orthorhombic H2PtRb in Cmcm, orthorhombic by HSE06 → atomic volume 21.1 Å³/atom
orthorhombic GaN2Sc in Pmm2, orthorhombic by PBEsol → atomic volume 10.3 Å³/atom
tetragonal GeMgO4Rb2 in I-4, tetragonal by r2SCAN → atomic volume 16.7 Å³/atom
rhombohedral Se6SiSn2 in R-3, rhombohedral by r2SCAN+D3(BJ) → atomic volume 24.7 Å³/atom
tetragonal As2CaSi in I-42d, tetragonal by PET-MAD-S 1.6+D3(BJ) (machine-learned potential) → atomic volume 23.5 Å³/atom
LaSc5O9 in Cm, -2.4% uniaxial strain along [010] by PBEsol → atomic volume 11.7 Å³/atom
orthorhombic Ag3Cu3Pt2 in Fmmm, orthorhombic by PBEsol → atomic volume 14.3 Å³/atom
BaCdO2 in Pnma by LDA → atomic volume 16.0 Å³/atom [experiment: volume = 16.86 Å³/atom (diffraction)]
hexagonal AuCaSi2 in P6_3/mmc, hexagonal by AM05 → atomic volume 19.7 Å³/atom
rhombohedral Au2Hf3Nb3 in R32, rhombohedral by HSE06 → atomic volume 18.9 Å³/atom
tetragonal CaMg2NP in P4/mmm, tetragonal by N12-SX → atomic volume 16.2 Å³/atom
ZrPd2P2 in P-3m1 by HSE06 → atomic volume 16.3 Å³/atom
trigonal CFeSe2Ta in P3m1, trigonal by HSE06+D3(BJ) → atomic volume 14.6 Å³/atom
cubic AuCl3CsK3 in Pm-3m, cubic, -1.5% biaxial strain in the (111) plane by PET-OMat-S (machine-learned potential) → atomic volume 37.5 Å³/atom
rhombohedral AlGaN2 in R3m, rhombohedral, at 4 GPa by r2SCAN → atomic volume 10.7 Å³/atom
alpha-lead(II) oxide, +0.8% uniaxial strain along [100] by r2SCAN+rVV10 → atomic volume 19.8 Å³/atom [experiment: unstrained PbO (P4/nmm): volume = 19.84 Å³/atom (diffraction)]